r2SCAN+D4 predicts that α-PtO2 in P-3m1 has an atomic volume of 11.6 Å³/atom.

r2SCAN meta-GGA predicts that τ-Ni₂₃B₆ has an atomic volume of 9.5 Å³/atom. In experiments on it, the volume is 10.74 Å³/atom (diffraction).

r2SCAN meta-GGA gives Rb₂₆Si₆O₂₅ in P3, trigonal an atomic volume of 21.7 Å³/atom.

r2SCAN meta-GGA predicts that ScGaTe3 in P63/mcm has an atomic volume of 37.1 Å³/atom.

r2SCAN meta-GGA predicts that NaLi₂As in P6₃/mmc, hexagonal has an atomic volume of 16.8 Å³/atom.

r2SCAN meta-GGA predicts that Tb₂Rh₃Ge₅ in Ibam, orthorhombic has an atomic volume of 17.7 Å³/atom.

r2SCAN meta-GGA gives Ca₃GeO₅ in P6₃mc, hexagonal an atomic volume of 13.4 Å³/atom.

r2SCAN+rVV10 predicts that barium metatantalate in P4/mmm, tetragonal has an atomic volume of 14.1 Å³/atom.

r2SCAN+rVV10 gives Li₈HgCd₃Cl₁₆ in Pm, monoclinic an atomic volume of 20.8 Å³/atom.

DFT (PBEsol) gives Ti₂B₂C in R-3m, rhombohedral an atomic volume of 9.0 Å³/atom.

r2SCAN meta-GGA gives SmThMg₂ in Fm-3m, cubic an atomic volume of 28.4 Å³/atom.

r2SCAN+D4 gives half-Heusler ZrIrSb an atomic volume of 21.0 Å³/atom.